With r²SCAN, we obtain for Cu3N (space group Pm-3m) a cell length a of 3.788 Å. Experimentally, it has a = 3.8 Å (cubic). Calculations on orthorhombic YFeO3 (space group Pnma) with PBE (remark: in its own antiferromagnetic order) yield a total magnetic moment per atom of 0.00 Bohr magnetons per atom. With r2SCAN, at 300 K with vibrations, we obtain for diamond cubic Si (space group Fd-3m) an atomic volume of 20.3 Å³ per atom. As measured, it has a volume of 20.02 Å³/atom (298 K, diffraction). With RPBE, Reuss's bound, as under hydrostatic pressure, we obtain for tetragonal O4PTb an incompressibility of 110 GPa. With RPBE, we obtain for gamma-CuI (space group F-43m) a sound velocity, longitudinal of 3.05 km/s, a transverse speed of sound of 1.62 km/s and a ΘD of 172 K. As measured, it has a longitudinal speed of sound of 2.797 km/s (zincblende, single crystal, 300 K, Hill average of single-crystal constants, ultrasonic pulse) and a Debye temperature of 165 K (from elastic constants, from the elastic constants measured by Hanson et al.). With HSEsol, we obtain for SmPO4 (space group P21/c) an ε∞ of 3.22. With BLYP, we obtain for PrAlO3 (space group R-3c) an elastic constant C33 of 367 GPa, an elastic constant C44 of 104 GPa and an elastic constant C66 of 111 GPa. With LDA, we obtain for Pb (space group Fm-3m) a sound velocity, longitudinal of 2.43 km/s, a transverse speed of sound of 1.05 km/s and a ΘD of 113 K. Measurements on Pb (Fm-3m) find a longitudinal speed of sound of 2050 m/s (293 K, bulk), a transverse speed of sound of 700 m/s (293 K) and a Debye temperature of 105 K (fcc). With r2SCAN0, we obtain for the Y-Au compound YAu3 (space group Pmmn) a formation energy of -0.74 eV atom⁻¹. Calculations on the lanthanum telluride LaTe3 (space group Cmcm) with PBE0 yield an atomic volume of 33.2 Å³ per atom. With r2SCANh, we obtain for szomolnokite (FeSO4·H2O) (remark: in its own antiferromagnetic order) a total magnetic moment per atom of 0.00 Bohr magnetons per atom. Calculations on wurtzite ZnO (space group P63mc) with BLYP (remark: the highest of several in any direction) yield an ωLO(q → 0) of 509 cm^-1. Measurements on ZnO (P63mc) find a zone-centre LO phonon of 574 cm⁻¹ (wurtzite, A1, bulk sample, Raman spectroscopy). Calculations on cubic Ag2O4W with B3LYP yield a computed smallest valence-to-conduction band separation at the same k-point of 3.67 eV. In experiments on it, the band gap is 3.21 eV (powder, diffuse reflectance). With RPBE, we obtain for spinel CdCr2O4 (space group Fd-3m) an ε∞ of 6.00. Experiment gives it an electronic permittivity of 4.6 (cubic spinel, single crystal, infrared reflectivity fit). Calculations on orthorhombic ZnSb (space group Pbca) with PBE0 yield an incompressibility of 55 GPa. In experiments on it, the bulk modulus is 54.75 GPa (single crystal, 300 K, Hill average of ultrasonic elastic constants). Calculations on the nickel phosphide Ni3P (space group I-4) with revPBE+D3 yield a cell length a of 8.794 Å and a unit-cell parameter c of 4.307 Å. In the lab, it shows a = 8.95, c = 4.39 Å (Ni3P type). With vdW-DF2, we obtain for epsilon-I4Te a computed smallest valence-to-conduction band separation at the same k-point of 1.25 eV. Calculations on B8Ce15N25 (space group R-3c) with PBE0 yield a cell length a of 14.320 Å and a unit-cell parameter c of 20.791 Å. Experimentally, it has a = 14.5, c = 21.155 Å (diffraction). With vdW-DF-cx, we obtain for the europium iridium germanide EuIrGe3 (space group I4mm) a formation energy of -0.65 eV atom⁻¹. Calculations on orthorhombic FeLaO3 (space group Pnma) with BLYP yield an atomic volume of 12.9 Å³ per atom. When it is measured, the volume is 12.10 Å³/atom (50 K, diffraction). With PBE+D3, we obtain for the silver molybdenum oxide Ag2MoO4 (space group Fd-3m) (remark: D3 may have made this false) a formation energy of -1.16 eV atom⁻¹. When it is measured, the formation enthalpy is -206.6 kcal/mol (298 K). With HSEsol, we obtain for alpha-CaN2Si a cell length a of 5.087 Å, a cell length b of 10.124 Å and a unit-cell parameter c of 14.704 Å. Experiment gives it a = 5.123, b = 10.207, c = 14.823 Å (150 K, diffraction, on the paper's own axes). Calculations on ZrIr (space group Pm-3m) with r2SCAN+rVV10 yield an atomic volume of 17.7 Å³ per atom. When it is measured, the volume is 18.26 Å³/atom (diffraction). With PBE0, we obtain for the ruthenium manganese germanide Ru2MnGe (space group Fm-3m) a formation energy of -0.45 eV atom⁻¹.